DFT results

According to Boltzmann equation in the hybrid HSE06, SrCaPb [Pnma, #62] has a relative weight of the Wigner coherence term in κ_lat at room temperature (BTE with the HSE06 hybrid functional) of 5.00 %, a ratio of largest to smallest principal lattice thermal conductivity at room temperature from the phonon Boltzmann equation at the HSE06 level of 1.14, a min. principal κL (300 K, BTE, HSE06) of 1.26 W/m-K, an average fractional linewidth Γ/ω at room temperature from the HSE06 phonon BTE of 1.60 % and a Tr(κph)/3 at room temperature at the HSE06 level of 1.33 W/m-K.
According to r2SCAN, ZrMo₂O₈ [C2/c, #15] has an interband spacing to the next-higher band at the electron band edge of 0.28 eV, a minimum VB1–VB2 splitting over states near the VBM of 0.00 eV, a smallest principal effective mass of holes of 2.45 m₀, a mh* along the heaviest direction of 4.55 m₀, a magnitude of the exchange splitting of the valence band edge of 0.00 eV and a vertical energy spacing from the valence band edge to the next band below of 0.30 eV.
At the HSE06 level, delafossite AgScO₂ [R3̄m, #166] shows a computed Eg of 3.5 eV. Experimentally, AgScO2 (R-3m) has an optical gap of 3.8 eV (powder, diffuse reflectance).
At the r²SCAN+U level, KCrO2 [R-3m] shows an enthalpy of formation of -2.1 eV/atom.